Computed values

When ThAgPO (P4/nmm, no. 129) is calculated with optB86b-vdW, the density of states within about 0.2 eV of the Fermi energy is 0.018 states/eV per atom. When Sn substituting for Ga (site 1 of 2) in GeGa2Sb2Te7 (P3m1) (1 in 8) is calculated with rVV10, the unit-cell parameter a is 4.280 angstrom, the unit cell dimension c is 23.48 angstrom, the avg. dopant–NN distance (6 neighbors) is 3.087 angstrom and the per-atom volume change ΔV/V0 is 0.885 %. We ran DFT-LDA on the (110) facet of ordered Si1.5Ge0.5C (C2221, no. 20) (thickness t = 4.6 Å) (remark: doubtful: it includes the strain energy of another functional's geometry) and found that its surface energy per unit area is 1.4 J/m2. We ran PBE+D3(BJ) on a sheet of NbMoS4 (Cm) (1 layer) and found that its theoretical bandgap is 0.0 eV. We ran DFT (PBE) on InAlO3 (R3c) and found that its unit-cell parameter a is 5.197 angstrom and its unit cell dimension c is 13.52 angstrom. We ran DFT (PBE) on Nb2CS2 (R-3m, no. 166) and found that its density of states within about 0.2 eV of the Fermi energy is 0.293 states/eV per atom. When Mn3Sn (P63/mmc, no. 194) is calculated with DFT-LDA, the density of states within about 0.2 eV of the Fermi energy is 1.281 states/eV per atom, the spin polarization ratio near the Fermi energy is 41.47 % and the maximum local spin moment is 1.516 Bohr magnetons. Experimentally, Mn3Sn (P63/mmc) has an ordered moment of 2.54 μB (single crystal, for Mn, single-crystal neutron diffraction at 300 K). When C at the B position (C_B) in V5B2Si T2 phase (12.5% C doping) is calculated with r2SCAN meta-GGA, the unit-cell parameter a is 5.742 angstrom, the unit cell dimension c is 10.69 angstrom, the mean shortest interatomic distance from the doping site is 1.880 angstrom and the per-atom volume change ΔV/V0 is -0.739 %. We ran DFT (PBEsol) on tin triphosphide (SnP3) (R-3m, no. 166) and found that its density of states within about 0.2 eV of the Fermi energy is 0.235 states/eV per atom. When GaAlO3 (R32, no. 155) is calculated with DFT (PBE), the theoretical maximum bandgap in the neighbourhood of the Fermi energy is 3.772 eV and the theoretical E_gap (HOMO-LUMO) is 3.772 eV. In the lab, GaAlO3 (alloy, R-3c) shows a band gap of 6.45 eV (film, XPS energy-loss onset). When a sheet of orthorhombic Sb2Se3 (Pnma) (2 layers) is calculated with rev-vdW-DF2, the hole conductivity effective mass (directional harmonic mean) is 0.727 m_e. When GaVGe2 (P3m1) is calculated with DFT (PBEsol), the formation energy from the elements is 0.1 eV atom⁻¹. When Ni2GeSi (Pmc21) is calculated with PET-OMat-S (machine-learned potential), the bulk modulus B is 148 GPa. We ran rev-vdW-DF2 on an isolated sheet of tungsten dioxide (WO2) (P63/mmc, no. 194) (1-layer) and found that its theoretical minimum direct energy gap is 1.928 eV. We ran DFT (PBEsol) on Re2Ni4GaAl (C2/m, no. 12) and found that its formation energy from the elements is 0.0 eV atom⁻¹. When the (110) surface of RuAl2 (I4/mmm) (4.5 Å film) is calculated with DFT (PBE), the ⟨dNN⟩ is 2.585 angstrom, the z_max − z_min of the slab's atomic positions is 2.290 angstrom and the shortest interatomic distance d_min is 2.585 angstrom. We ran DFT (PBE) on a (001)-oriented film of ruthenium (Ru) (ca. 10 Å thick, outermost ruthenium exchanged for cobalt) and found that its ⟨dNN⟩ is 2.546 angstrom, its thickness d from the bottommost to the topmost atom is 7.115 angstrom and its first-neighbor distance from a substitutional site to the film's host atoms is 2.510 angstrom. We ran HSE06@PBE on an isolated sheet of 4H-tin disulfide (N = 3 layers) and found that its theoretical minimum direct energy gap is 2.384 eV. As measured, bulk SnS2 (P-3m1) has a smallest direct gap of 2.88 eV (optical measurement). When ordered Mg0.5Zn0.5O (R3m, no. 160) is calculated with SevenNet-0 (machine-learned potential), the formation energy from the elements is -2.1 eV atom⁻¹. We ran MACE-MPA-0 (machine-learned potential) on the (100) facet of W2CoPtP2 (Pmn21, no. 31) (thickness t = 7.9 Å) and found that its surface energy per unit area is 1.6 J/m2. We ran r2SCAN meta-GGA on In2GaAlN4 (P21, no. 4) and found that its theoretical maximum bandgap in the neighbourhood of the Fermi energy is 1.176 eV and its theoretical E_gap (HOMO-LUMO) is 1.176 eV. When the (11-20) facet of CaMg2Bi2 (P-3m1, no. 164) (thickness t = 7.1 Å) is calculated with DFT (PBEsol), the ionization potential is 4.3 eV. We ran DFT (PBE) on the (10-10) facet of CoAg (R-3m, no. 166) (thickness t = 5.5 Å) and found that its surface energy per unit area is 1.1 J/m2. We ran DFT (PBEsol) on MgHfO3 (C2/m) and found that its average distance between each Hf atom and its closest neighbour is 1.954 angstrom.